Calculated properties

A neutral Hf vacancy in Nb2HfO6 (space group P42/mnm) (36-atom cell) was studied in WC, where its total spin magnetic moment of the cell equals 0.062 μ_B and its largest atomic spin magnetic moment equals 0.012 μ_B.
The (11-20) surface of TaSiC2 (space group R3m) (4.8 Å film) was studied in r²SCAN, where its N(E) within ~0.2 eV of E_F equals 0.253 states/eV per atom.
PbCu15Ag2N6 (space group C2/m) was studied in LDA, where its computed energy gap between occupied and unoccupied states equals 0.000 eV.
A neutral Pt-on-Ge antisite (Pt_Ge) (9-fold site) in PtZrGe2 (space group Pmn21) (32-atom host supercell) was studied in GGA-PBEsol, where its N(E) within ~0.4 eV of E_F equals 0.391 states/eV per atom.
Within rev-vdW-DF2, Sn5Sb(010) (space group Cm) (6.0 Å slab) (remark: doubtful: it includes the strain energy of another functional's geometry) is found to have a γ_surf of 0.36 J/m².
A (001) film of MgFe2O3 (about 13 Å thick, with Co for the outermost Fe) was studied in PBE+D2, where its N(E) within ~0.2 eV of E_F equals 0.673 states/eV per atom, its spin polarization near the Fermi level equals -87.18 % and its largest atomic spin magnetic moment equals 3.437 μ_B.
Within SCAN, a neutral N monovacancy (V_N) in TiN (space group P63/mmc) (36-atom host supercell) is found to have a N(E) within ~0.4 eV of E_F of 0.360 states/eV per atom.
TiGe2O6 (space group C2) was studied in GGA-PBE, where its heat of formation equals -2.05 eV atom⁻¹.
Within GGA-PBE, zinc-blende SnGe(110) (H-terminated 10.8 Å slab) is found to have a CBM depth below vacuum of 4.22 eV.
Within r2SCAN0, Sn3Pb3S5Se (space group Cm) (remark: doubtful) is found to have a computed largest eigenvalue gap in the neighborhood of the Fermi level of 0.741 eV and a computed energy gap between occupied and unoccupied states of 0.741 eV.
Li2GeO3(110) (space group Cmc21) (4.8 Å slab) was studied in RPBE, where its CBM depth below vacuum equals 2.03 eV.
Within PBE+D3(BJ), Zn5Cd3S8 (space group Pm) is found to have a hole effective mass m_h* harmonically averaged over directions of 0.458 mₑ.
Within GGA-PBE, Mn2BiSbO6 (space group R3) is found to have a largest atomic spin magnetic moment of 3.748 μ_B.
Pt2GeSi (space group P21/m) was studied in GGA-PBE, where its cell length a equals 5.728 Å, its unit-cell edge length b equals 3.672 Å, its unit-cell parameter c equals 6.127 Å, its ρ_calc equals 12.65 g/cm3, its nearest-neighbor distance averaged over all atoms equals 2.457 Å and its β (conventional cell) equals 90.32 degrees.
Within PET-OMat-S (machine-learned potential), a neutral N vacancy (site 1 of 5) in Al2B3N5 (space group Cm) (30-atom cell, from the pure elements) is found to have a ΔE_f of 4.32 eV.
A neutral Ba interstitial in BaSrTi2O6 (space group R3m) (30-atom cell) was studied in GGA-PBEsol, where its computed largest eigenvalue gap in the neighborhood of the Fermi level equals 1.969 eV and its computed energy gap between occupied and unoccupied states equals 0.000 eV. Experimentally, BaSrTi2O6 (alloy, Pm-3m) has a band gap of 3.46 eV (film, optical absorption edge).
Within HSE06@PBE, a two-dimensional crystal of ZnMgCl4 (space group C2/m) (layer count 1) is found to have a CBM depth below vacuum of 2.90 eV.
A two-dimensional crystal of 1T-HfS2 (space group P-3m1) (layer count 1) was studied in GLLB-SC, where its computed min. direct gap equals 3.320 eV.
A two-dimensional crystal of Ni2CuI6 (space group C2/m) (2-layer) was studied in WC (remark: not the ground state), where its total density of states (TDOS) at E_F equals 0.608 states/eV per atom, its spin polarization near the Fermi level equals 57.36 % and its largest atomic spin magnetic moment equals 1.135 μ_B.
A substitutional Hg impurity at the Al site (Hg_Al) in AlGaNAs (space group R3m) (sublattice concentration 1/7) was studied in GGA-PBEsol, where its N(E) within ~0.4 eV of E_F equals 0.142 states/eV per atom.
Within r2SCAN+D3(BJ), a sheet of In2TeSe (remark: doubtful) is found to have an ionisation energy of 5.83 eV.
Within GGA-PBEsol, NiPdSi2(010) (space group Pmc21) (5.8 Å slab) is found to have a γ_surf of 2.02 J/m².
monoclinic GaInO3(100) (space group C2/m) (19.4 Å slab) was studied in revPBE+D3(BJ), where its CBM depth below vacuum equals 4.99 eV.
The (11-20) surface of rhombohedral Sb (space group R-3m) (6.6 Å film) was studied in GGA-PBE, where its ionisation energy equals 4.68 eV.